First-principles data

* Sr3Ru2O7 (I4/mmm), -2.25% biaxial strain in the (100) plane, other dimensions held: PBE mean distance to the nearest neighbour 2.096 Å, shortest distance from O to its first shell of neighbours 1.941 Å, longest distance from O to its first shell of neighbours 1.986 Å
* Cd3SiO5 (P4/nmm), -0.5% biaxial strain in the (001) plane: PBEsol lattice constant a 6.783 Å, lattice constant c 5.051 Å, density 6.365 g/cm³, mean distance to the nearest neighbour 1.901 Å, shortest distance from Cd to its first shell of neighbours 2.138 Å, longest distance from Cd to its first shell of neighbours 2.456 Å [experiment: unstrained Cd3SiO5 (P4/nmm): a = 6.835, c = 4.954 Å (X-ray diffraction)]